First-principles data

When beta-CuCl is calculated with PBE+D3(BJ), the volume is 19 Å³ per atom. In the lab, it shows a volume of 21.25 Å³/atom (diffraction).